{"compound": "iron distannide", "space_group": "I4/mcm, no. 140", "system": "collinear AFM, moments changing sign from one (110) plane to the next", "method": "DFT-PBEsol", "near-Fermi-level density of states (DOS, window half-width ≈ 0.4 eV) [states/eV per atom]": 0.544, "highest spin magnetic moment among all atomic sites [μ_B]": 1.658, "energy relative to the ferromagnetically initialized state [meV per Fe atom]": -32.96, "observed": "FeSn2 (tetragonal, I4/mcm): ordered moment 1.6 μB (for Fe, neutron diffraction)"}
{"compound": "Au8WSSe6", "space_group": "P3m1, no. 156", "system": "with the lattice vectors of In8WSSe6", "method": "DFT (LDA)", "near-Fermi-level density of states (DOS, window half-width ≈ 0.4 eV) [states/eV per atom]": 0.792}
{"compound": "TaMoPt4Si6 (tantalum molybdenum platinum silicide)", "space_group": "Pm, no. 6", "system": "-1.6% uniaxial deformation along [001]", "method": "DFT-PBE", "near-Fermi-level density of states (DOS, window half-width ≈ 0.4 eV) [states/eV per atom]": 0.223, "strain-induced change in total energy [meV atom⁻¹]": 3.088, "applied uniaxial stress (σ > 0 for tension) [GPa]": -4.046}
{"compound": "Mn3PtZn4", "space_group": "Cmmm", "system": "no spin", "method": "DFT-PBEsol", "near-Fermi-level density of states (DOS, window half-width ≈ 0.4 eV) [states/eV per atom]": 1.118}
{"compound": "γ-nickel", "system": "FM", "method": "RPBE", "near-Fermi-level density of states (DOS, window half-width ≈ 0.4 eV) [states/eV per atom]": 1.570, "spin polarisation in the vicinity of the Fermi level [%]": -70.16, "highest spin magnetic moment among all atomic sites [μ_B]": 0.652, "isotropically averaged Drude plasma energy [eV]": 6.871, "(ρλ)_avg over directions [10⁻¹⁶ Ω m²]": 4.322, "observed": "Ni (Fm-3m): ordered moment 0.62 μB (for Ni, neutron scattering), plasma energy 4.9 eV, product of resistivity and mean free path 18.3 10⁻¹⁶ Ω m² (film, 295 K, by Fuchs' model, Fuchs-Sondheimer fit of resistivity against thickness)"}
{"compound": "TiNi4As2 (titanium nickel arsenide)", "space_group": "P4_2/mnm, no. 136", "system": "[110] axis strained by +3%, remaining dimensions unchanged", "method": "revPBE", "near-Fermi-level density of states (DOS, window half-width ≈ 0.4 eV) [states/eV per atom]": 0.843}
{"compound": "BaVO2S", "space_group": "Pmm2", "system": "spins alternating (010) planes", "method": "DFT-PBEsol", "near-Fermi-level density of states (DOS, window half-width ≈ 0.4 eV) [states/eV per atom]": 0.426, "highest spin magnetic moment among all atomic sites [μ_B]": 0.678, "energy difference E − E_FM (reference initialized as FM) [meV per V atom]": 19.53}
{"compound": "RuCo3Si8", "space_group": "R-3m", "system": "at 4 GPa", "method": "LAK", "near-Fermi-level density of states (DOS, window half-width ≈ 0.4 eV) [states/eV per atom]": 0.311}